First-principles data

At the DFT (r2SCAN) level, ordered Ba<sub>0.5</sub>Sr<sub>0.5</sub>HfO<sub>3</sub> (#160) (remark: doubtful) shows a harmonic average of the effective mass of holes over crystal directions of 1.294 m_0. At the DFT (LDA) level, FeSe (#225) (remark: not the ground state) shows a magnetization M of 1.4 μB per atom. According to DFT-PBE, rhombohedral Al<sub>4</sub>C<sub>3</sub> (#166) has a volume of 12 Å³/atom. Measurements on it find a volume of 11.42 Å³/atom (diffraction). At the DFT-PBE level, rhombohedral KNbO<sub>3</sub> shows a G<sub>H</sub> of 33.08 GPa, a Young's modulus E in the Hill approximation of 89.41 GPa, a C11 of 197.6 GPa, a C12 of 70.05 GPa and a C13 of 43.99 GPa.